Computed values

| Crystal | Symmetry | expt. | Theory | V/N [Å³ per atom] |
|---|---|---|---|---|
| stannite Ag2CdSnS4 | - | - | DFT-LDA | 23.2 |
| NiAl (nickel monoaluminide) | No. 198 | NiAl (Pm-3m): volume = 11.96 Å³/atom (diffraction) | EAM (force field) | 14.2 |
| AgAuIn2S4 | No. 82 | - | r2SCAN+SOC | 24.3 |
| LuSc2AlO6 | No. 146 | - | r2SCAN meta-GGA | 11.3 |